Simulation summary

Ba$_3$CS (C2/m) by r2SCAN -> volume per atom 40.6 Å³/atom
MnCuZnP$_2$ (Pm) by r²SCAN+rVV10 -> volume per atom 15.5 Å³/atom
YCrS$_3$ (Pnma) by r²SCAN+rVV10 -> theoretical density 4.18 g/cm3, energy above the lowest-energy combination of other phases 15 meV atom⁻¹, cohesion energy 5.20 eV per atom
(110)-oriented cubic perovskite LaAlO$_3$ surface by r2SCAN (remark: may be polar) -> surface energy γ 4.56 J/m²
NiMo3Te3 (C2/m) by r²SCAN+rVV10 -> net spin moment 0.00 μ_B/atom
Zr$_2$GeN$_4$ (Pmma) by HSE06 -> formation energy from the elements -1.12 eV per atom
Be10Si3O16 (Pmn21) by HSE06 -> calculated E$_g$ 8.30 eV
VCr$_2$C$_2$ (Cmcm) by r2SCAN -> formation energy from the elements -0.17 eV per atom
Ni$_2$OH$_2$ (P1) by r²SCAN+rVV10 -> calculated E$_g$ 0.00 eV
ScF3 (Pnma) by r2SCAN -> volume per atom 10.6 Å³/atom [measured: ScF3 (Pm-3m): volume 16.15 Å³/atom (300 K, diffraction)]
Li$_2$CuFeRh$_4$O$_9$ (R3m) by r²SCAN+U -> E(trial's own order) − E(lowest order found, collinear or not) 21.3 meV per magnetic atom, stabilisation energy of non-collinear magnetic order at fixed crystal structure 25.8 meV per magnetic atom, angle between the closest noncollinear magnetic moments 120 °, noncollinear (NCL) energy gain ΔE vs. the lowest collinear (CL) state 21.3 meV per magnetic atom, stabilisation energy of non-coplanar magnetic order with respect to the lowest-energy planar or collinear order 0.0 meV per magnetic atom, net magnetization μ₀M with unconstrained spin directions 0.00 T
Al$_2$VO$_4$ (P$\bar{3}$m1) by r²SCAN+U -> maximum magnetic moment on an individual atom 2.07 μB, μ_0M_s 0.00 T, energy gain of the FM state over the most stable alternative spin configuration -312 meV per magnetic atom
PtSi$_2$P$_4$ (P2$_1$/c) by r²SCAN+rVV10 -> theoretical density 5.15 g/cm3, energy above the lowest-energy combination of other phases 144 meV atom⁻¹, cohesion energy 4.57 eV per atom
Zr$_3$Mo$_2$Co$_2$Si$_2$ (Amm2) by r2SCAN -> maximum magnetic moment on an individual atom 1.75 μB, μ_0M_s 0.00 T, magnitude of the spin polarisation P at the Fermi energy 0.00 %, energy gain of the FM state over the most stable alternative spin configuration -11 meV per magnetic atom
NbF (Cmmm) by r2SCAN -> theoretical density 6.27 g/cm3, energy above the lowest-energy combination of other phases 500 meV atom⁻¹, cohesion energy 5.27 eV per atom, total DOS at the Fermi energy 0.20 per eV per atom
K$_4$LiInSn$_3$ (Cc) by r2SCAN -> formation energy from the elements -0.36 eV per atom
CaBi(PO$_4$)Cl$_2$ (P$\bar{1}$) by r²SCAN+rVV10 -> formation energy from the elements -2.34 eV per atom
La$_2$MgNiO$_5$ (P2$_1$/m) by r²SCAN+U -> formation energy from the elements -2.99 eV per atom
Y3TiO6 (Ia-3) by r²SCAN+U -> formation energy from the elements -3.72 eV per atom
RhTaMoO$_7$ (Cc) by r²SCAN+rVV10 -> calculated E$_g$ 0.64 eV
ThTi$_6$N$_2$ (P$\bar{4}$2$_1$m) by r2SCAN -> formation energy from the elements -0.94 eV per atom
FeSe$_2$ (P$\bar{3}$m1) by r²SCAN+rVV10 -> net spin moment 0.00 μ_B/atom
AgSc$_2$O$_2$(PO$_4$) (P2$_1$/c) by r²SCAN+rVV10 -> theoretical density 4.54 g/cm3, energy above the lowest-energy combination of other phases 73 meV atom⁻¹, cohesion energy 6.10 eV per atom
CaCu$_4$O$_3$ (I4/mmm) by r2SCAN -> volume per atom 11.5 Å³/atom